Computed values

| Crystal | Space group | System | Method | Remark | Result | observed |
|---|---|---|---|---|---|---|
| Ta3Mo | Immm | (010) surface, 6.9 Å film | r²SCAN | - | avg. NN distance r_NN 2.743 angstrom; extent of the slab's atomic coordinates along the surface normal 4.600 angstrom; closest atom–atom distance 2.732 angstrom | - |
| HgGeSe | P21/m | - | GGA-PBEsol | - | atomic volume 23.3 A^3/atom | - |
| La3Al2Sn2 | Immm | (100)-oriented surface, 11.0 Å film | HSE | - | workfunction 3.56 eV | - |
| Ni2C | I4/mcm | - | r²SCAN | - | atomic volume 8.7 A^3/atom | - |
| YInSe2 | R-3m | Hf-on-Y substitution (Hf_Y), 1 in 7 | r²SCAN | - | substitutional energy 2.56 eV | - |
| rutile tin(IV) oxide | - | Mn-on-Sn substitution (Mn_Sn), 1 in 8 | TM | - | total spin magnetic moment of the cell 3 μB; highest spin magnetic moment among all atomic sites 2.750 μB | - |
| Ga7AlTe2Se6 | P3m1 | Cd-on-Ga substitution (Cd_Ga) (site 3 of 7), 1 in 28 | r2SCAN+D3(BJ) | - | substitutional energy 1.01 eV | - |
| HfZr5RuS | P1 | - | HSE | - | calculated energy band gap 0.00 eV | - |
| In4AlN5 | Cm | neutral Al interstitial, 30-atom cell, from the pure elements | GGA-PBEsol | - | E_form 2.65 eV | - |
| RuIrO4 | I41md | - | LDA | - | formation energy from the elements -1.34 eV atom⁻¹ | - |
| Sr2MnO3F | P4/nmm | (100)-oriented surface, 3.8 Å film | HSE | not the ground state; doubtful: it includes the strain energy of another functional's geometry | surface formation energy 0.73 J/m2 | - |
| YAu5 | F-43m | - | SevenNet-l3i5 (machine-learned potential) | - | formation energy from the elements -0.46 eV atom⁻¹ | - |
| NbRh5Si | P4/mmm | Au-on-Rh substitution (Au_Rh) (11-fold site), 1 in 20 | GGA-PBEsol | - | substitutional energy 0.42 eV | - |
| Ga4Se3S | Pmn21 | neutral interstitial H (H_i), 32-atom cell | r2SCAN+D3(BJ) | - | largest displacement magnitude among host-lattice atoms 0.519 angstrom | - |
| RhIn4 | P4/mmm | - | LDA | doubtful: it includes the strain energy of another functional's geometry | formation energy from the elements -0.16 eV atom⁻¹ | - |
| ScPdSi | Pnma | (001) surface, 7.5 Å film | HSE | - | calculated energy band gap 0.00 eV | bulk ScPdSi (Pnma): band gap = 0 eV (a metal, no gap) |
| Hf5Ti3Ru2 | P1 | - | HSE | - | calculated energy band gap 0.00 eV | - |
| In2AlAs2Sb | I-4m2 | (100)-oriented surface, 6.5 Å film | HSE | - | avg. NN distance r_NN 2.590 angstrom; extent of the slab's atomic coordinates along the surface normal 5.178 angstrom; closest atom–atom distance 2.448 angstrom | - |
| W2Fe3Si | P63/mmc | (10-10) surface, 4.1 Å film | HSE | - | electronic density of states near the Fermi level (within about 0.2 eV) 0.502 states/eV per atom; spin polarization near E_F 39.70 %; highest spin magnetic moment among all atomic sites 3.126 μB | - |
| Cs3IrO4 | I4/mmm | - | HISS | - | calculated energy separation between the highest filled and lowest empty states 2.366 eV; highest spin magnetic moment among all atomic sites 0.855 μB | - |
| MnFe2ZnN | P4/mmm | neutral N vacancy (V_N), 30-atom cell, from the pure elements | vdW-DF2 | doubtful: it includes the strain energy of another functional's geometry | E_form 0.46 eV | - |
| wolfram | - | substitutional Sb (Sb_W), 1 in 32 | r²SCAN | - | lattice parameter along the a axis 3.176 angstrom; ⟨d_NN⟩ (dopant site, 8-fold coordination) 2.810 angstrom; ΔV_atom/V_atom 0.531 % | - |
| Fe5B2Si | Fmmm | Pd-on-Fe substitution (Pd_Fe) (4-fold site), 1 in 20 | GGA-PBEsol | - | substitutional energy 1.40 eV | - |
| Ba2HfFeO6 | Fm-3m | N-on-O substitution (N_O), 1 in 18 | HSE | doubtful: it includes the strain energy of another functional's geometry | substitutional energy 4.49 eV | - |